Task: estimate the r2SCAN meta-GGA result for Sc$_2$Tc$_3$Ni (R$\bar{3}$m, rhombohedral).
Answer: B$_0$ 185 GPa

Task: estimate the r2SCAN meta-GGA result for LiRuAlSi (F$\bar{4}$3m, cubic).
Answer: B$_0$ 154 GPa

Task: estimate the r2SCAN meta-GGA result for Bi₃Al₂GaInAs (Cm).
Answer: B$_0$ 46 GPa

Q: What does r2SCAN meta-GGA give for Nd$_2$BeBO$_2$ (Immm, orthorhombic)?
A: The B$_0$ is 114 GPa.

Task: estimate the r²SCAN+U result for Ti3V2O9 (C2/c).
Answer: B$_0$ 219 GPa

Q: What does r2SCAN meta-GGA give for NdCrOSeS (C2/m, monoclinic)?
A: The B$_0$ is 108 GPa.

Task: estimate the r2SCAN meta-GGA result for HgS$_2$ (C2/c, monoclinic).
Answer: B$_0$ 17 GPa

Q: What does r²SCAN+U give for KCuO$_2$ (Immm, orthorhombic)?
A: The B$_0$ is 41 GPa.

Task: estimate the r2SCAN meta-GGA result for Zr$_2$B$_2$C (R$\bar{3}$m, rhombohedral).
Answer: B$_0$ 233 GPa

Task: estimate the r²SCAN+rVV10 result for Au$_2$SbAsTe$_2$ (P2$_1$/c, monoclinic).
Answer: B$_0$ 38 GPa

Q: What does r2SCAN meta-GGA give for Pa5Ni4In (P4/m)?
A: The B$_0$ is 125 GPa.

Task: estimate the r2SCAN meta-GGA result for NaLi$_2$Ba$_4$AgB$_4$S$_{12}$ (P2$_1$, monoclinic).
Answer: B$_0$ 31 GPa

Q: What does r2SCAN meta-GGA give for LiLa$_2$SbS$_5$ (Pnma, orthorhombic)?
A: The B$_0$ is 56 GPa.

Q: What does r²SCAN+rVV10 give for Cu$_3$Sn (Pm$\bar{3}$m, cubic)?
A: The B$_0$ is 132 GPa.
In experiments on Cu3Sn (Pmmn), the bulk modulus is 113.8 GPa (ultrasonic pulse-echo).

Task: estimate the r²SCAN+U result for Na$_2$CuAuO$_4$ (P2/m, monoclinic).
Answer: B$_0$ 73 GPa

Task: estimate the r2SCAN meta-GGA result for Y3ZrO (Pm-3m).
Answer: B$_0$ 71 GPa